Simulation summary

Cs<sub>3</sub>Rh<sub>2</sub>F<sub>9</sub> in P6<sub>3</sub>/mmc, hexagonal
functional: DFT (r2SCAN)
phonon cutoff frequency: 596 cm⁻¹
first moment of the normalized phonon density of states: 235 cm⁻¹
Debye temperature θ<sub>D</sub> from the average phonon frequency: 450 K
width of the largest phonon bandgap: 98 cm⁻¹
zero-point energy: 43.6 meV per atom
c<sub>V</sub>(298 K): 0.390 J g⁻¹ K⁻¹

CdSb<sub>2</sub> in I4<sub>1</sub>22, tetragonal, p-type carriers
functional: HSE06 + spin-orbit coupling
(S²σ/τ)_max at T = 300 K: 25 ×10¹⁰ W/(m K² s)
(S²σ/τ)_max at T = 600 K: 61 ×10¹⁰ W/(m K² s)
(S²σ/τ)_max at T = 900 K: 84 ×10¹⁰ W/(m K² s)

CaCd2P2 in P-3m1, at 300 K
functional: DFT (r2SCAN)
a-axis κ<sub>ph</sub> within one 100 nm crystallite: 2.2 W/(m·K)
κ<sub>L</sub> along b in a single 100 nm grain: 2.2 W/(m·K)
κ<sub>L</sub> ∥ c (within one 100 nm grain): 1.6 W/(m·K)

CuInSiSe4 in I-4
functional: r²SCAN and r²SCAN+rVV10
frequency of the highest polar LO mode: 432 cm⁻¹

BaCaPb in Pnma, orthorhombic
functional: r²SCAN + spin-orbit coupling
remark: The undoped crystal's own electrons and holes change the coefficient by 10 μV/K or more up to 10¹⁹ per cm³ at 600 K and up to 10²⁰ at 900 K, and the second set's often at heavier doping and lower temperature too. Those values, of which some even have their sign reversed, hang on the gap, and on giving electrons and holes the same relaxation time. r2SCAN usually makes a gap too narrow. HSE06 gives these bands a gap of 0.38 eV
relaxation-time-normalized electrical conductivity of the undoped crystal parallel to the a axis at 300 K: 0.0040 ×10¹⁸ per Ω m s
relaxation-time-normalized electrical conductivity of the undoped crystal parallel to the a axis at 600 K: 0.19 ×10¹⁸ per Ω m s
relaxation-time-normalized electrical conductivity of the undoped crystal parallel to the a axis at 900 K: 0.84 ×10¹⁸ per Ω m s
relaxation-time-normalized electrical conductivity of the undoped crystal parallel to the b axis at 300 K: 0.013 ×10¹⁸ per Ω m s
relaxation-time-normalized electrical conductivity of the undoped crystal parallel to the b axis at 600 K: 0.63 ×10¹⁸ per Ω m s
relaxation-time-normalized electrical conductivity of the undoped crystal parallel to the b axis at 900 K: 2.6 ×10¹⁸ per Ω m s

BaPr2ZnO5 in I4/mcm, at 600 K
functional: DFT (r2SCAN)
κ<sub>L</sub>,a: 1.7 W/(m·K)
lattice thermal conductivity along [010]: 1.7 W/(m·K)
lattice thermal conductivity along [001]: 1.8 W/(m·K)

Fe<sub>3</sub>Ge in Pm-3m, cubic
functional: DFT (r2SCAN)
ΔV<sub>ZP</sub>/V<sub>static</sub>: 0.54 % of volume
volume V at T = 300 K: 12.44 Å^3/atom
ρ(300 K): 8.02 g/cm3
bulk modulus without zero-point or thermal effects: 159 GPa
bulk modulus B at 0 K: 156 GPa
bulk modulus B at 300 K: 151 GPa
experiment: Fe3Ge (P63/mmc): volume = 12.21 Å³/atom (diffraction)

ordered Sr<sub>0.5</sub>Ca<sub>0.5</sub>S in R-3m, rhombohedral, p-type carriers
functional: r²SCAN + spin-orbit coupling
thermoelectric power (TEP) at 600 K with doping of 1e+18 per cubic centimetre: 652 μV K⁻¹
thermoelectric power (TEP) at 600 K with doping of 1e+19 per cubic centimetre: 455 μV K⁻¹
thermoelectric power (TEP) at 600 K with doping of 1e+20 per cubic centimetre: 266 μV K⁻¹
thermoelectric power (TEP) at 600 K with doping of 1e+21 per cubic centimetre: 115 μV K⁻¹